r2SCAN+rVV10 run on Li3Sb(OH)6Cl2 (space group C2) finished: formation energy = -1.52 eV per atom
DFT-r2SCAN run on Ba3Y2Ge3O12 (space group Ia-3d) finished: bulk modulus = 110 GPa
DFT-r2SCAN run on Al6Fe10B (space group P-31m) finished: V/N = 12.2 Å^3/atom
DFT-r2SCAN run on Cu5Sm2Ba4SbO14(001) (space group P4/mbm) finished: surface energy per unit area = 1.29 J m⁻²
DFT-r2SCAN run on WNb3Ta4Si16 (space group P222) finished: formation energy = -0.42 eV per atom
DFT-r2SCAN run on Gd8Si4O19(100) (space group P21) finished: ionization potential (IP) = 3.63 eV
DFT-r2SCAN run on Au2Ag3Mn(310) (space group C2/m) finished: WF = 4.55 eV
r2SCAN+rVV10 run on Ta2RbSbO8 (space group P2/c) finished: formation energy = -2.52 eV per atom
DFT-r2SCAN run on Hf2N2Te (space group Immm) finished: density ρ = 8.89 g cm⁻³, decomposition energy ΔEd (compound minus competing phases) = 33 meV atom⁻¹, cohesive energy Ec = 6.53 eV per atom
DFT-r2SCAN run on TiMg4Na2F14 (space group C2/m) finished: density ρ = 3.03 g cm⁻³, cohesive energy Ec = 4.87 eV per atom
DFT-HSE06 run on AgCuIn2Se4 (space group I-4) finished: calculated minimum direct band gap = 0.80 eV, calculated energy gap including spin-orbit interaction = 0.72 eV [experimental value: AgCuIn2Se4 (alloy, I-42d): band gap = 1.14 eV (film, optical absorption)]
a hybrid's calculation of manganese's light (HSE06 ΔSCF on r2SCAN+U's structure, scaled to measurement) run on ZnSBr2 (space group C2) finished: Mn²⁺ emission energy = 2.33 eV
DFT-r2SCAN run on ScGaGe2 (space group Cmcm) finished: net magnetic moment μ = 0.00 Bohr magnetons per atom
r2SCANh run on Al2CeN3 (space group Cmc21) (remark: the magnetic order is undecided) finished: net magnetic moment μ = 0.00 Bohr magnetons per atom
r2SCAN+U run on WSc2O6 (space group P2/c), V_O^× defect finished: vacancy-induced Δμ_tot = 2 μ_B
DFT-r2SCAN run on IrHo (space group Pm-3m), V_Ho^× defect (remark: 4f moments left out) finished: vacancy-induced Δμ_tot = 0.00 μ_B
DFT-r2SCAN run on Sn2GeO6 (space group P21/c) finished: formation energy = -1.81 eV per atom
r2SCANh run on TlY5Al12N18 (space group Cm) finished: formation energy = -1.51 eV per atom
DFT-HSE06 run on HfCuKSe3 (space group Cmcm) finished: net magnetic moment μ = 0.00 Bohr magnetons per atom
DFT-r2SCAN run on In4Se5S(201) (space group C2/m) finished: ionization potential (IP) = 6.08 eV
r2SCAN+U run on Cu2B4O7 (space group I41cd) finished: shear modulus of elasticity = 33 GPa, Young's modulus E = 85 GPa
DFT-r2SCAN run on Fe7Zr4Si (space group R-3m) finished: V/N = 14.8 Å^3/atom
DFT-r2SCAN run on trisodium vanadate (space group Pnma) finished: net magnetic moment μ = 0.00 Bohr magnetons per atom
GW (G0W0@r2SCAN) run on AlSi4C4N (space group Pmn21) finished: calculated band gap = 2.67 eV